Within MACE-MPA-0 (machine-learned potential), tetragonal Ti3Hf2C2N3 (space group #139) is found to have a modulus of rigidity (Hill average) of 176.5 GPa, a modulus of elasticity (Hill average) of 436.2 GPa, an elastic constant C11 of 506.0 GPa, an elastic constant C12 of 171.7 GPa, an elastic constant C13 of 131.6 GPa and an elastic constant C33 of 595.4 GPa.
Within DFT-PBE, tetragonal Cs2LiAgCl4 (space group #99) (remark: doubtful: the cell and its end members may not have kept one structure) is found to have a mixing energy relative to CsAgCl2 and CsLiCl2 in the P4/nmm structure of 3.493 meV per atom.
monoclinic ordered Sb2Se1.25S1.75 (space group #6) was studied in PET-OMAD-S+D3(BJ) (machine-learned potential), where its cell volume per atom equals 23.0 Å³/atom.
P_C (site 2 of 2) in 4H-carborundum (under -1% of biaxial strain in the (0001) plane, 1 in 16) was studied in PW91 (remark: doubtful: it includes the strain energy of another functional's geometry), where its substitution energy equals 3.28 eV.
The (100) surface plane of tetragonal SrCu2Sb2 (space group #129) (9.0 Å film) was studied in DFT-PBEsol, where its electron work function equals 4.06 eV.
The (010) surface plane of B33 ZrNi (space group #63) (19.7 Å film) was studied in DFT-PBEsol, where its N(E) within ~0.2 eV of E_F equals 0.850 states/eV per atom.
Within DFT (LDA), the (010) surface of monoclinic Ga2S3 (space group Cc) (6.4 Å film) is found to have an E_vac − E_VBM of 6.05 eV.
Within rev-vdW-DF2, a two-dimensional crystal of β-gallium monoselenide (space group #194) (1 layer) is found to have a calculated energy band gap of 1.87 eV. As measured, GaSe (P63/mmc) has a band gap of 2.3 eV (film, 3 layers, 77 K, scanning tunnelling spectroscopy).
Within DFT-PBE, the (001) surface plane of perovskite barium zirconium trisulfide (10.5 Å film) (remark: doubtful: a label or description may not fit the structure that was computed) is found to have a calculated lowest direct band-gap energy E_dir of 1.006 eV. In experiments on bulk BaZrS3 (Pnma), the band gap is 1.78 eV (powder, diffuse reflectance).
Within DFT-r2SCAN, NaTl-type LiZn is found to have a N(E) within ~0.2 eV of E_F of 0.300 states/eV per atom and an average v_F of 10.46 10⁵ m/s.
The (001) surface plane of monoclinic RhCo (space group #12) (15.8 Å film) was studied in DFT (LDA), where its electron work function equals 4.95 eV.
The (100) surface plane of monoclinic YAl2N3 (space group #11) (5.6 Å film) was studied in DFT-PBEsol, where its electron work function equals 3.00 eV.
Cd2SeTe (space group P3m1) was studied in DFT-PBE, where its cell volume per atom equals 33.0 Å³/atom.
Within PBE+D3(BJ), a two-dimensional crystal of 3R-moly disulfide (2 layers) is found to have a calculated energy band gap of 1.21 eV.
The (11-20) surface plane of hexagonal ordered Hf0.5Ti0.5N (space group #187) (9.1 Å film) was studied in RPBE (remark: doubtful: it includes the strain energy of another functional's geometry), where its surface formation energy equals 2.37 J m-2.
The (0001) surface plane of ilmenite-type MnNiO3 (4.6 Å film) was studied in DFT-PBEsol (remark: not the ground state; doubtful), where its electron work function equals 5.30 eV.
LaNiBN (space group P4/nmm) was studied in DFT-PBE, where its cell parameter a equals 3.741 Å, its cell length c equals 7.504 Å, its ρ equals 7.033 g/cc, its nearest-neighbor distance averaged over all atoms equals 1.900 Å and its shortest nearest-neighbor distance equals 1.448 Å. Measurements on it find a = 3.72, c = 7.59 Å.
monoclinic Au5CuSn6 (space group #12) was studied in DFT-PBEsol, where its cell parameter a equals 13.15 Å, its lattice parameter b equals 4.314 Å and its cell length c equals 9.205 Å.
Within PET-OMat-S (machine-learned potential), monoclinic Pd3Ir2PtGe3 (space group #6) is found to have a cell volume per atom of 15.5 Å³/atom.
A (101)-oriented film of LaFe2P2 (about 7 Å thick (on the ordered crystal's own axes), with Bi for the outermost P) was studied in MS2, where its magnetization M equals 0.72 Bohr magnetons per atom.
The (110) surface plane of zinc-blende cadmium(II) selenide (12.9 Å film) was studied in DFT-PBE, where its CBM depth below vacuum equals 4.34 eV. In experiments on CdSe (P63mc), the electron affinity is 4.95 eV (approximate value).
The (11-20) surface plane of hexagonal MoSiC2 (space group #186) (7.7 Å film) was studied in DFT (LDA), where its electron work function equals 4.87 eV.
Within DFT (LDA), the (110) surface plane of orthorhombic SnSeS (space group #74) (8.0 Å film) is found to have a calculated lowest direct band-gap energy E_dir of 0.579 eV.
tetragonal Si2GeC (space group #115) was studied in WC, where its calculated energy band gap equals 0.00 eV.